DFT results

Compound & Symmetry & observed & Method & Result \\
\hline
GeSnTe$_{2}$ & Pm, monoclinic & - & HSE06 & calculated smallest valence-to-conduction band separation at the same k-point 0.26 eV; calculated band gap with SOC 0.13 eV \\
cadmium tin phosphide chalcopyrite & - & band gap = 1.17 eV & HSE06 & calculated smallest valence-to-conduction band separation at the same k-point 1.14 eV \\
HgSTe$_{2}$Zn$_{2}$ & Cmc2$_{1}$, orthorhombic & - & HSE06 & calculated smallest valence-to-conduction band separation at the same k-point 1.61 eV \\
M-LiO$_{8}$Ta$_{3}$ & - & - & HSE06 & calculated smallest valence-to-conduction band separation at the same k-point 5.08 eV; calculated band gap with SOC 4.96 eV \\
PbBi4Te7 & P-3m1 & band gap = 0.2 eV & HSE06 & calculated smallest valence-to-conduction band separation at the same k-point 0.74 eV; calculated band gap with SOC 0.18 eV \\
barium cadmium tantalate & P-3m1, trigonal & - & HSE06 & calculated smallest valence-to-conduction band separation at the same k-point 5.28 eV; calculated band gap with SOC 4.99 eV \\
Ca$_{3}$Ga$_{2}$N$_{4}$ & C2/c, monoclinic & - & HSE06 & calculated smallest valence-to-conduction band separation at the same k-point 3.23 eV; calculated band gap with SOC 3.23 eV \\
Magnéli phase tetravanadium heptoxide & - & band gap = 0.15 eV & r2SCAN+U & calculated smallest valence-to-conduction band separation at the same k-point 0.40 eV \\